{"formula": "YAlN2", "sg": "P3m1, #156", "case": "-1.5% biaxial strain in the (10-10) plane, other dimensions held", "xc": "DFT-r2SCAN", "computed band gap [eV]": 2.31}
{"formula": "InLaYAl", "sg": "F-43m, #216", "xc": "DFT-HSE06", "computed band gap [eV]": 0.00}
{"formula": "zinc-blende magnesium selenide", "sg": "F-43m, #216", "xc": "MVS", "computed band gap [eV]": 4.03, "experiment": "band gap = 4.05 eV (zinc blende, 300 K)"}
{"formula": "ZrSn2O6", "sg": "P-31m", "case": "on the lattice of ZrGe2O6", "xc": "evGW0@PBEsol", "computed band gap [eV]": 7.12}
{"formula": "HfTi2Li3", "sg": "P4/mmm, #123", "xc": "DFT-HSE06", "computed band gap [eV]": 0.00}
{"formula": "Sc2Al", "sg": "I4/mmm, #139", "xc": "revTPSS", "computed band gap [eV]": 0.00}
{"formula": "CsBrF2", "sg": "R-3m, #166", "case": "-0.75% biaxial strain in the (0001) plane", "xc": "MS0", "computed band gap [eV]": 3.84}
{"formula": "Ba4Pt", "sg": "P2/m, #10", "xc": "DFT-r2SCAN", "computed band gap [eV]": 0.00}
{"formula": "BaBi2O4", "sg": "C2/m, #12", "xc": "HISS", "computed band gap [eV]": 2.97}
{"formula": "BeHgS2", "sg": "R3m, #160", "xc": "DFT-HSE06", "computed band gap [eV]": 1.82}
{"formula": "Be3HgTe4", "sg": "P-43m, #215", "case": "+3% biaxial strain in the (110) plane", "xc": "MGGAC", "computed band gap [eV]": 1.70}
{"formula": "Ca2PdAuP2", "sg": "P-6m2, #187", "xc": "rVV10", "computed band gap [eV]": 0.00}
{"formula": "V2Pt3Zn", "sg": "P4/mmm, #123", "case": "-0.75% uniaxial strain along [001]", "xc": "DFT (LDA)", "computed band gap [eV]": 0.00}
{"formula": "AgAlSnS4", "sg": "I-4, #82", "case": "-0.8% biaxial strain in the (001) plane", "xc": "DFT-HSE06", "computed band gap [eV]": 2.83}
{"formula": "Cd5HgS5Se", "sg": "P3m1", "xc": "GW (G0W0 from r2SCAN)", "computed band gap [eV]": 1.01}
{"formula": "YZr2N3", "sg": "I4/mmm, #139", "case": "+1% biaxial strain in the (001) plane", "xc": "AM05", "computed band gap [eV]": 0.00}
{"formula": "Nb2Al3", "sg": "Fdd2, #43", "xc": "HISS+SOC", "computed band gap [eV]": 0.00}
{"formula": "Mg2Zn3Se4Te", "sg": "Imm2, #44", "xc": "DFT-HSE06", "computed band gap [eV]": 2.24}
{"formula": "Lu2Pd2PBiO2", "sg": "P4mm, #99", "case": "on the lattice of La2Pd2PBiO2", "xc": "DFT-HSE06", "computed band gap [eV]": 0.00}
{"formula": "alpha-ZnP2", "sg": "P43212", "case": "-0.75% uniaxial strain along [001]", "xc": "HISS", "computed band gap [eV]": 2.46, "experiment": "unstrained ZnP2 (P41212): band gap = 2.18 eV (single crystal, 293 K)"}
{"formula": "W3MoS4O4", "sg": "Pm, #6", "xc": "HISS", "computed band gap [eV]": 1.35}
{"formula": "MgP3", "sg": "R-3m", "xc": "DFT-PBEsol", "computed band gap [eV]": 0.00}
{"formula": "MgPb2S3", "sg": "Immm, #71", "xc": "AM05", "computed band gap [eV]": 0.76}
{"formula": "Ti2AgCu", "sg": "P4mm, #99", "case": "on the lattice of Hf2AgCu", "xc": "DFT-HSE06", "computed band gap [eV]": 0.00}
{"formula": "B2PAs", "sg": "P-4m2", "case": "-1.2% uniaxial strain along [100]", "xc": "DFT-PBEsol", "computed band gap [eV]": 0.79}
{"formula": "GeSiCSn", "sg": "Cc, #9", "xc": "mBJ", "computed band gap [eV]": 0.50}
{"formula": "Sr2Ni4Si3Ge", "sg": "Amm2, #38", "xc": "HSE03", "computed band gap [eV]": 0.00}
{"formula": "Sc3Se2S2", "sg": "C2/m, #12", "case": "+3% biaxial strain in the (001) plane", "xc": "DFT-HSE06", "computed band gap [eV]": 0.00}
{"formula": "Ge2SiC", "sg": "P3m1", "xc": "DFT-HSE06", "computed band gap [eV]": 0.00}
{"formula": "RbAuSe", "sg": "Cmcm, #63", "case": "on the lattice of CsAuSe", "xc": "vdW-DF-C09", "computed band gap [eV]": 1.69}
{"formula": "Cu2ZnSiS2Te2", "sg": "Fmm2, #42", "xc": "SCAN", "computed band gap [eV]": 0.38}
{"formula": "AgAuIn2Te4", "sg": "Fmm2, #42", "xc": "DD-r2SCANH", "computed band gap [eV]": 1.86}